Ga15InAs16(11-20) slab (P3m1) by r2SCAN → surface energy σ 0.63 J/m^2
A15 IrTi3 by r2SCAN → volume per atom 15.7 Å³ per atom [expt.: volume = 15.64 Å³/atom (diffraction)]
Be2ZnMgTe4 (P21) by r2SCAN+rVV10 → shear modulus of elasticity 27 GPa, Young's modulus 68 GPa
MnSi2 (P6222) by r2SCAN → mass density 5.36 g/cm3, formation energy with respect to competing phases 103 meV/atom, atomisation energy per atom 4.32 eV/atom, density of states at the Fermi energy 0.27 per eV per atom [expt.: MnSi2 (tetragonal): density = 5.24 g/cm³]
Hf3CsN4 (R-3m) by r2SCAN → formation energy -1.55 eV/atom
AlHfFe2 (Fm-3m) by r2SCAN → volume per atom 14.3 Å³ per atom
Cu2S3 (P3m1) by r2SCAN → mass density 4.34 g/cm3, formation energy with respect to competing phases 45 meV/atom, atomisation energy per atom 3.52 eV/atom, density of states at the Fermi energy 0.59 per eV per atom
GdLuGaAlO6 (P-1) by HSE06 (remark: the magnetic order is undecided) → net magnetization 0.00 μ_B/atom
KYHf2Te2O12 (P-3) by r2SCAN → mass density 5.85 g/cm3, formation energy with respect to competing phases 62 meV/atom, atomisation energy per atom 5.59 eV/atom
Pd3Cs2Te4 (Fmmm) by r2SCAN+rVV10 → incompressibility 21 GPa
SnSO4F2 (P21/c) by G0W0 from r2SCAN (with r2SCAN's spin-orbit coupling added) → calculated minimum direct band gap (G0W0+SOC) 6.16 eV, calculated G0W0+SOC direct–fundamental gap difference 0.08 eV
MgCaBaP2 (Cmc21) by LAK → net magnetization 0.00 μ_B/atom
Be3Cd2Se5 (C2) by r2SCAN+rVV10 → volume per atom 20.9 Å³ per atom
TlCa5Co2Se8O24 (C2) by r2SCAN+U → shear modulus of elasticity 17 GPa, Young's modulus 46 GPa
RuCuSr2O6 (P4/mbm) by r2SCAN → mass density 6.14 g/cm3, atomisation energy per atom 4.98 eV/atom, density of states at the Fermi energy 0.14 per eV per atom
Al3NiSi2O10 (Pca21) by r2SCAN → volume per atom 10.5 Å³ per atom
SrW6O12 (R-3) by r2SCAN → mass density 9.85 g/cm3, formation energy with respect to competing phases 21 meV/atom, atomisation energy per atom 6.61 eV/atom
Re4W2NbTa2(109) slab (I4/mmm) by r2SCAN → surface energy σ 3.18 J/m^2
B17N15 (R3m), (11-20) surface, slab: large by the study of adsorption in HSE06+D4 (starting from r2SCAN's structures) → HSE06-D4 Ead of H 0.03 eV
ScClF2 (Cmcm) by HSE06+D3 → volume per atom 17.0 Å³ per atom
FeMnVTi (F-43m), no spin by r2SCAN → mass density 7.18 g/cm3, atomisation energy per atom 4.45 eV/atom, density of states at the Fermi energy 0.234 per eV per atom
CdAuPd2 (P4/mmm) by r2SCAN → mass density 13.11 g/cm3, formation energy with respect to competing phases -13 meV/atom, atomisation energy per atom 3.52 eV/atom, density of states at the Fermi energy 0.23 per eV per atom
WMoO6 (P21/c) by r2SCAN+U+rVV10 → incompressibility 70 GPa
Hf2AlYO7 (Cmcm), oxygen interstitial by r2SCAN, against HSE06's band edges → depth of the donor charge transition level from the CBM 4.39 eV, EA − EV 2.54 eV, ionization energy of the deepest defect level, measured from the nearer band edge 2.54 eV
NiAsSe (Pmn21) by r2SCAN+rVV10 → net magnetization 0.00 μ_B/atom
Sn2Tl2S5(10-1) slab (C2/c) by r2SCAN+rVV10 → surface energy σ 0.36 J/m^2
V2SnBr6 (P2/m) by r2SCAN → incompressibility 16 GPa
Y4SiTe4 (I4/m) by r2SCAN → formation energy -1.37 eV/atom
Sr7Sn10As12 (P-1) by r2SCAN+rVV10 → net magnetization 0.00 μ_B/atom
HfBa3O5 (I4/mcm) by HSE06 → calculated electronic band gap 4.19 eV
La2Mo2O9 (P-1) by r2SCAN+U → shear modulus of elasticity 42 GPa, Young's modulus 109 GPa
C3F4 (Pbcn) by r2SCAN+rVV10 → net magnetization 0.00 μ_B/atom